DFT results

W2SeTe3 [P3m1, #156], -2.4% equibiaxial strain in (0001), other strain components zero by HSE06@PBE → computed smallest direct gap 1.557 eV
SnCaHf2O6 [Amm2, #38], cell parameters taken from SnSrHf2O6 by PBE0@PBE → computed smallest direct gap 5.129 eV
CeOS [F-43m, #216] by WC → computed smallest direct gap 1.167 eV
GaB3N2P2 [Cm, #8] by DFT (LDA) → computed smallest direct gap 0.456 eV
KBiSn2O6 [Amm2, #38] by r²SCAN+rVV10 → computed smallest direct gap 2.343 eV
rock salt silver iodide by revPBE → computed smallest direct gap 2.672 eV [experimental value: AgI (P63mc): band gap 2.8 eV]
Ca2TeSe [P4mm], P4mm order with 33% unlike pairs by DFT (PBEsol) → computed smallest direct gap 1.377 eV
MoSSe [P63mc] by HSE06@PBE → computed smallest direct gap 2.092 eV
Tl6SiGeF14 [Cmmm, #65], biaxially strained by +2.4% in the (100) plane by HSE06@PBE → computed smallest direct gap 4.660 eV
InAlAs2 [P-4m2], on the lattice of InAlP2 by GW (G0W0 from PBE) → computed smallest direct gap 2.110 eV
K2NiF4-type calcium orthogermanate, under an applied pressure of 15 GPa by DFT (r2SCAN) → computed smallest direct gap 5.454 eV
lead zirconate [Amm2, #38], +1.5% axial strain along [010] at fixed cross-section by HSE06@PBE → computed smallest direct gap 3.971 eV
CsCdAs3O6 [R3, #146] by DFT (r2SCAN) → computed smallest direct gap 3.195 eV
PbZnSe2 [P3m1] by HSE06@PBE → computed smallest direct gap 1.839 eV
lithium nitrate [R-3c, #167], +2.25% axial strain along [11-20] at fixed cross-section by DFT (LDA) → computed smallest direct gap 3.303 eV
Al2SeS [P-6m2], +0.8% biaxial strain in the (0001) plane by DFT (LDA) → computed smallest direct gap 2.023 eV
Mo4S5Te3 [Pm, #6], uniaxial strain ∥ [010]: +1% by HSE06@PBE → computed smallest direct gap 1.504 eV
CuPt-type InGaP2 by GW (G0W0 from PBE) → computed smallest direct gap 1.209 eV [experimental value: band gap 1.8 eV (spontaneously ordered sample, approximate value)]
Ga3Al2P5 [Cm, #8], uniaxial strain ∥ [100]: -2% by HSE06@PBE → computed smallest direct gap 2.877 eV
Lu2YSc3O9 [P3m1, #156], +3% equibiaxial strain in (0001), other strain components zero by hybrid DFT (HSE06) → computed smallest direct gap 5.388 eV
Na2MgSe2 [Ibam, #72] by LAK → computed smallest direct gap 3.184 eV
LiBaBi [P-6m2] by GW (G0W0 from PBE) → computed smallest direct gap 0.807 eV
Cd5ZnO6 [P-3m1, #164], under an applied pressure of 20 GPa by hybrid DFT (HSE06) → computed smallest direct gap 1.369 eV
InAlP2 [P3m1], +0.5% biaxial strain in the (0001) plane by HSE06@PBE → computed smallest direct gap 1.995 eV [experimental value: In0.5Al0.5P (zincblende random alloy, F-43m): smallest direct gap 2.6 eV (film, low-temperature optical absorption)]